Within DFT-PBEsol, AlTaO4 (Cmc21, #36) (+2.25% biaxial strain in the (001) plane, other dimensions held) (remark: doubtful) is found to have a hole effective mass (harmonic mean over directions) of 1.192 m0.
Within HSE06@PBE, Al2InGa3As6 (P31m, #157) (-0.8% biaxial strain in the (0001) plane) is found to have a theoretical band-gap energy of 1.25 eV.
TaNb3N4 (P-6m2, #187) (+1.5% uniaxial strain along [0001]) was studied in PET-OMAD-S (machine-learned potential), where its cell volume per atom equals 10.8 Å^3/atom.
HgB2CGe (Pmn21, #31) was studied in PET-OMat-S (machine-learned potential), where its bulk modulus B equals 84 GPa.
Within PET-OMAD-S (machine-learned potential), CsCl-type PdLi (Pm-3m, #221) (+1% biaxial strain in the (001) plane) is found to have a cell volume per atom of 12.8 Å^3/atom. As measured, unstrained PdLi (Pm-3m) has a volume of 13.31 Å³/atom (diffraction).
Ti4VCrC4 (C2/m, #12) (-2.4% biaxial strain in the (001) plane) was studied in DFT (LDA), where its electronic DOS in a window of about ±0.2 eV centered on the Fermi energy equals 0.493 states/eV per atom, its strain energy per atom equals 19.16 meV per atom and its average in-plane stress (tensile positive) equals -12.68 GPa.
YSb (F-43m, #216) was studied in DFT (LDA) (remark: doubtful: it includes the strain energy of another functional's geometry), where its total energy with respect to the NaCl-type structure equals 662.1 meV per atom.
Within revTPSS, cubic perovskite PbSnO3 (remark: doubtful) is found to have a hole effective mass (harmonic mean over directions) of 1.424 m0.